PBE+D3 predicts that trigonal Te (space group P3121) (+1% uniaxial strain along [11-20]) has a calculated E$_{g}$ (direct) of 0.167 eV. As measured, unstrained Te (P3121) has a band gap of 0.33 eV.

revTPSS predicts that ordered CdS$_{0.75}$Te$_{0.25}$ (space group Amm2, orthorhombic) ((010) biaxial strain, ε = +3%) has a calculated E$_{g}$ (direct) of 0.461 eV.

GGA-PBE predicts that 4H-carborundum (biaxially strained by +2.4% in the (0001) plane, cell otherwise fixed) has a calculated E$_{g}$ (direct) of 3.280 eV. In experiments on unstrained SiC (cubic, F-43m), the smallest direct gap is 6.0 eV (300 K).

r2SCAN+D3(BJ) gives ordered GaSe$_{0.75}$S$_{0.25}$ (space group P3m1, trigonal) ((0001) biaxial strain, ε = -1.5%) a calculated E$_{g}$ (direct) of 1.758 eV.